With PBE+D3, we obtain for SSe5Sn3 (R3, no. 146) (remark: doubtful: it includes the strain energy of another functional's geometry) a formation enthalpy of -0.38 eV/atom.

Calculations on NaPSeTe (P3m1) (at 4.5 GPa) with DFT-PBE yield a mean atomic volume of 28.4 Å^3/atom.

With vdW-DF-cx, we obtain for β-GaSe (P63/mmc, no. 194) (+0.8% (0001) biaxial strain) an E_strained − E_unstrained of 1.220 meV atom⁻¹ and a ⟨σ_∥⟩ (tension positive) of 0.949 GPa.

Calculations on Ba2HfPbO6 (P4/mmm) with HSE06@PBE yield a calculated minimum vertical band gap of 2.182 eV.

With PBEsol+D3, we obtain for InAl2P3 (P3m1) a directionally averaged hole effective mass (harmonic mean) of 0.300 mₑ.

Calculations on Ca2CoFO3 (Cmme, no. 67) with PBE+U yield a magnetic moment of 0.00 μB/atom.

Calculations on Hf3N8Si3 (R3, no. 146) with MACE-MPA-0+D3(BJ) (machine-learned potential) yield a lowest Γ-point phonon frequency excluding acoustic modes (imaginary reported as negative) of 84.76 cm⁻¹.

With DFT-r2SCAN, we obtain for MoTiCN (Pm) a formation enthalpy of -0.90 eV/atom.

With DFT-PBE, we obtain for Co3Ge2Nb3Si (P-6, no. 174) (remark: doubtful: it includes the strain energy of another functional's geometry) a formation enthalpy of -0.43 eV/atom.

With DFT-PBE, we obtain for Cu4LaPd (R3m, no. 160) (remark: doubtful: it includes the strain energy of another functional's geometry) a formation enthalpy of -0.25 eV/atom.

With PET-OMAD-S (machine-learned potential), we obtain for ordered SnPtS3.5Se0.5 (Cm, no. 8) ([010] axis strained uniaxially by -3%) a mean atomic volume of 21.8 Å^3/atom.

With GFN1-xTB (tight binding), we obtain for wurtzite AlAs (at the lattice parameters of GaAs) a bulk elastic modulus of 33 GPa. Experimentally, unstrained AlAs (zincblende, F-43m) has a bulk modulus of 77 GPa.

With DFT-PBEsol, we obtain for InGaPAs (P3m1) (+1.5% uniaxial strain along [0001]) a length of lattice vector a of 4.056 Å, a lattice parameter c of 6.805 Å, a D_calc of 4.974 g/cm³, a mean NN distance of 2.441 Å, a shortest center-to-vertex distance in the P coordination polyhedron of 2.379 Å and a maximum first-shell bond length around phosphorus of 2.523 Å.

With r2SCAN+rVV10, we obtain for ordered Sn0.5Si0.5O2 (Cmmm, no. 65) a lowest Γ-point phonon frequency excluding acoustic modes (imaginary reported as negative) of 144.2 cm⁻¹.

With DFT (LDA), we obtain for a 2D form of GeSe (ε_biax = -2% in plane) an E_strained − E_unstrained of 8.173 meV atom⁻¹ and a mean normal membrane stress (tension positive) of -1.780 N/m.

With PET-OMat-S (machine-learned potential), we obtain for ordered CdS0.6Te0.4 (R3m, no. 160) a bulk elastic modulus of 44 GPa.

Calculations on CsSnI2Br perovskite (P4/mmm) with HSE06@PBE yield a calculated minimum vertical band gap of 0.785 eV. As measured, CsSnI2Br (alloy, Pm-3m) has a band gap of 1.41 eV (film, 295 K, diffuse reflectance).

Calculations on Al4Cu4PdSn (Cm, no. 8) (+0.5% (001) biaxial strain) with DFT-PBEsol yield an E_strained − E_unstrained of 0.356 meV atom⁻¹ and a ⟨σ_∥⟩ (tension positive) of 0.985 GPa.

Calculations on ordered Si0.5Ge0.5 (P63/mmc, no. 194) with DFT-PBE yield a v_t (polycrystal) of 2.419 km/s and a Θ_D (elastic) of 306.4 K.

Calculations on Pt2S6Sn (P-31m, no. 162) (+2% (0001) biaxial strain, out-of-plane dimension fixed) with PBE+D3(BJ) (remark: doubtful) yield an ε(0) of 14.6.

Calculations on ordered SrHf0.5Zr0.5O3 (Pmm2, no. 25) (P = 3 GPa) with PBE0@PBE yield a calculated band gap of 6.15 eV.

With RPBE, we obtain for Sn3Ge5 (Pm) (+1% biaxial strain in the (001) plane) a mean atomic volume of 30.2 Å^3/atom.

With DFT (LDA), we obtain for Cd2ZnI6 (P-3m1) an effective mass of electrons of 0.38 mₑ.

With GW (G0W0@PBE), we obtain for ordered Si0.5Sn0.5 (P63mc, no. 186) a calculated minimum vertical band gap of 0.571 eV.